formula & symmetry & case & measured & theory & remark & result \\
\hline
monoclinic As$_{2}$Se$_{3}$ & C2/m, #12 & at 1.5 GPa & As2Se3 (phase not stated) at ambient pressure: smallest direct gap 2.2 eV (single crystal, optical absorption and photoconduction) & rev-vdW-DF2 & - & calculated minimum direct band gap 0.516 eV \\
cubic As$_{4}$GeS$_{8}$ & F$\bar{4}$3m, #216 & - & - & DFT-HSE06 & - & calculated minimum direct band gap 2.110 eV; median photon energy of the optical transitions 4.492 eV \\
orthorhombic Rb$_{2}$MgIBr$_{3}$ & Immm, #71 & at 1.5 GPa & - & DFT-HSE06 & - & calculated minimum direct band gap 4.919 eV; median photon energy of the optical transitions 9.383 eV \\
monoclinic K$_{3}$Ba$_{6}$Bi$_{2}$SbO$_{3}$ & C2/m, #12 & - & - & DFT (LDA) & - & calculated minimum direct band gap 0.151 eV \\
monoclinic C$_{16}$H$_{11}$BrO & P2$_{1}$/c, #14 & at 0.5 GPa & - & DD-PBE0+SOC & - & calculated minimum direct band gap 3.651 eV \\
C22H10Cl4N2 & P-1 & at 4 GPa & - & rVV10 & - & calculated minimum direct band gap 1.246 eV \\
orthorhombic Ag$_{2}$HgGeTe$_{4}$ & Pmn2$_{1}$, #31 & - & - & DFT-HSE06 & - & calculated minimum direct band gap 0.320 eV \\
trigonal ordered In$_{0.125}$Ga$_{0.875}$Te$_{0.375}$Se$_{0.625}$ & P3m1, #156 & +3% biaxial strain in the (0001) plane, other dimensions held & - & HSE06+D3 & - & calculated minimum direct band gap 0.748 eV; total energy per atom referenced to zero strain 14.27 meV atom⁻¹; ⟨σ$_{∥}$⟩ (tension positive) 2.703 GPa \\
monoclinic Ba$_{3}$Sr$_{2}$PbO$_{6}$ & C2, #5 & - & - & BLYP+D3(BJ) & - & calculated minimum direct band gap 2.906 eV \\
cubic Kr & Fm$\bar{3}$m, #225 & +3% biaxial strain in the (111) plane & unstrained Kr (solid, Fm-3m): band gap 11.7 eV (from Wannier series limit, n=2 and 3 lines, optical exciton series) & HSE06+D3 & - & calculated minimum direct band gap 8.601 eV; harmonic average of the effective mass of holes over crystal directions 2.855 mₑ \\
Bi4Ge3O12 & I4/mmm & - & Bi4Ge3O12 (eulytite, I-43d): band gap 4.1 eV (298 K, approximate) & rev-vdW-DF2 & - & calculated minimum direct band gap 1.889 eV \\
KAgO2 & Pmmm & -3% biaxial strain in the (001) plane, other dimensions held & - & SCAN & - & calculated minimum direct band gap 1.618 eV \\
rhombohedral KAgC$_{2}$N$_{2}$ & R$\bar{3}$m, #166 & - & - & DFT-PBEsol & - & calculated minimum direct band gap 3.477 eV \\
monoclinic Si$_{3}$TeO$_{8}$ & C2, #5 & on the lattice of TeSe3O8 & - & DFT-HSE06 & - & calculated minimum direct band gap 4.428 eV \\
triclinic InPS$_{2}$Se$_{2}$ & P1, #1 & - & - & DFT-HSE06 & - & calculated minimum direct band gap 3.196 eV; polycrystalline shear modulus in the Voigt-Reuss-Hill approximation 11.63 GPa; Young's modulus (Voigt–Reuss–Hill average) 28.67 GPa; VRH Poisson's ratio 0.233; longitudinal wave speed c$_{L}$ in a polycrystal 2.999 km s⁻¹; transverse wave speed c$_{T}$ in a polycrystalline solid 1.770 km s⁻¹ \\
HfTi7O16 & P1 & - & - & DFT (LDA) & - & calculated minimum direct band gap 2.289 eV \\
B-Ta$_{2}$O$_{5}$ & - & +1% biaxial strain in the (001) plane & unstrained Ta2O5 (Amm2): band gap 4.0 eV (powder, diffuse reflectance) & DFT-HSE06 & - & calculated minimum direct band gap 4.759 eV; total energy per atom referenced to zero strain 1.975 meV atom⁻¹; ⟨σ$_{∥}$⟩ (tension positive) 2.897 GPa \\
SO2 & Fm-3m & - & - & HSE06+D3(BJ) & - & calculated minimum direct band gap 1.636 eV \\
wurtz-stannite Ag2HgGeS4 & Pmn21 & - & - & DFT-HSE06 & - & calculated minimum direct band gap 1.400 eV \\
B6NP4As & P3m1 & - & - & DFT (LDA) & - & calculated minimum direct band gap 0.275 eV \\
triclinic C$_{20}$H$_{14}$N$_{2}$O$_{2}$ & P$\bar{1}$, #2 & - & - & HISS & - & calculated minimum direct band gap 2.952 eV \\
MgCd2Hg2Se5 & R3m & - & - & DFT-r2SCAN & - & calculated minimum direct band gap 0.364 eV \\
monoclinic ordered Mg$_{0.5}$Zn$_{0.5}$SnP$_{2}$O$_{8}$ & C2/m, #12 & - & - & OFR2 & - & calculated minimum direct band gap 3.135 eV \\
monoclinic Sn$_{3}$O$_{4}$ & P2$_{1}$/c, #14 & - & - & r2SCAN+rVV10 & - & calculated minimum direct band gap 2.361 eV \\
rhombohedral Ga$_{3}$Al$_{4}$P$_{6}$Sb & R3m, #160 & on the lattice of Ga3Al4P6As & - & DFT-HSE06 & - & calculated minimum direct band gap 0.916 eV \\
trigonal Li$_{2}$AgF$_{3}$ & P$\bar{3}$m1, #164 & at 3 GPa & - & DFT-HSE06 & - & calculated minimum direct band gap 4.363 eV; median photon energy of the optical transitions 13.62 eV \\
triclinic C$_{9}$H$_{11}$ClN$_{2}$O & P$\bar{1}$, #2 & at 1 GPa & - & HSE06+D3 & - & calculated minimum direct band gap 3.694 eV \\
Li2TeCl6 & P-31m & +1.5% uniaxial strain along [1-100] & - & HSE06+D3 & - & calculated minimum direct band gap 3.552 eV; total energy per atom referenced to zero strain 0.528 meV atom⁻¹; uniaxial stress (tension positive) 0.521 GPa \\
Ag2AlGaSe4 & I-4 & +1.6% biaxial strain in the (001) plane, other dimensions held & - & HSE06@PBE & - & calculated minimum direct band gap 1.685 eV \\
PbWO4 & C2/c & on the lattice of CeWO4 & unstrained PbWO4 (I41/a): band gap 4.7 eV (thermoluminescence and photocurrent) & DFT-HSE06 & - & calculated minimum direct band gap 2.504 eV \\
orthorhombic OF$_{2}$ & Pnma, #62 & - & - & rev-vdW-DF2 & doubtful: the pseudopotential, basis or grid may have caused an error & calculated minimum direct band gap 2.329 eV \\
zinc blende SiC & - & +2% biaxial strain in the (111) plane & unstrained SiC (3C, F-43m): smallest direct gap 6.0 eV (298 K) & GW (G0W0@PBE) & - & calculated minimum direct band gap 5.400 eV \\